DFT results

At the HSE level, Mg4RhCd (P4/mmm, No. 123) shows a bulk modulus K of 57 GPa.
At the GGA-PBEsol level, BiF3 (Cmcm, No. 63) shows a calculated direct gap Eg,dir of 4.781 eV.
According to r²SCAN, TaNb2Ti2N5 (P3m1) has a volume per atom of 10.4 Å3/atom.
At the GGA-PBEsol level, ScSi (Cmcm) (on the lattice of YSi) shows a lowest q = 0 optical phonon frequency ν_opt (minus sign if imaginary) of 147.6 cm-1.
According to GGA-PBEsol, CsRbAl2S4 (C2, No. 5) (remark: without LO-TO splitting) has an ω_max(Γ) of 519 cm-1.
According to r²SCANh, SrTa2O6 (P4/mmm, No. 123) has a calculated direct gap Eg,dir of 4.011 eV. When SrTa2O6 (orthorhombic, Pnma) is measured, the band gap is 4.4 eV.
At the TM level, GaSiCN (P3m1, No. 156) shows an E_f of -0.48 eV/atom.
At the DFT-LDA level, SiS (Cmc21, No. 36) ((010)-plane biaxial strain: +2%) (remark: doubtful: the cell's symmetry or starting geometry may have kept it from a lower structure) shows a lowest q = 0 optical phonon frequency ν_opt (minus sign if imaginary) of -50.84 cm-1.
According to HSE, BeCd2O3 (Imm2, No. 44) (under biaxial strain of -2.4% in the (001) plane, other dimensions fixed) (remark: without LO-TO splitting) has an ω_max(Γ) of 816 cm-1.
According to GGA-PBEsol, Ti5MoSi2 (P-4m2) has a volume per atom of 14.8 Å3/atom.
At the MS1 level, MgZn2O3 (I-4m2, No. 119) ((001)-plane biaxial strain: +2%) shows a ΔE vs. the undeformed cell of 2.772 meV atom⁻¹ and a ⟨σ∥⟩ (tension positive) of 1.834 GPa.
According to GGA-PBEsol, Sr2AuGa3 (P-6m2, No. 187) has a bulk resistivity at room temperature of 38.4 uOhm cm.
At the PET-OMAD-S (machine-learned potential) level, TaIr (P4/mmm) (+1.5% uniaxial strain along [100]) shows a volume per atom of 15.7 Å3/atom. In experiments on unstrained TaIr (Pmma), the volume is 15.47 Å³/atom (diffraction).
According to HSE, ZrAgAl (P-6m2) (-1.5% uniaxial strain along [0001]) has a calculated bandgap of 0.00 eV.
According to GGA-PBEsol, MoRu (Pmmn, No. 59) has a volume per atom of 14.4 Å3/atom.
According to r²SCAN, Al2AsSb (I-42d, No. 122) (remark: doubtful) has an electron effective mass of 0.33 mₑ.
According to r²SCAN, PdAl2F6 (Fm-3m) (on the lattice of PdTl2F6) (remark: doubtful: two programs disagree under PBEsol) has a calculated direct gap Eg,dir of 0.935 eV.
At the DD-r²SCANH level, GaAlN2 (Cm, No. 8) (+2.25% uniaxial deformation along [100], cell otherwise fixed) shows a calculated direct gap Eg,dir of 4.794 eV.
According to r²SCAN, B2 RhAl (Pm-3m, No. 221) (+2% [110] uniaxial strain) has a lowest q = 0 optical phonon frequency ν_opt (minus sign if imaginary) of 265.9 cm-1.
According to SevenNet-l3i5+D3(BJ) (machine-learned potential), pyrite-type GeN2 (Pa-3) (+1.5% biaxial strain in the (001) plane) has a volume per atom of 9.0 Å3/atom.
At the GGA-PBEsol level, CsPN2 (Fd-3m, No. 227) (remark: doubtful) shows an E_f of -0.58 eV/atom.
At the GGA-PBEsol level, RbNaPdC2 (P3m1, No. 156) shows an E_f of 0.14 eV/atom.
According to HSE, Cs2K2ZnSb2 (R-3m, No. 166) has an E_f of -0.50 eV/atom.
According to PBEsol+DMFT, MnFe2Ni3 (P4/mmm) has a calculated bandgap of 0.00 eV.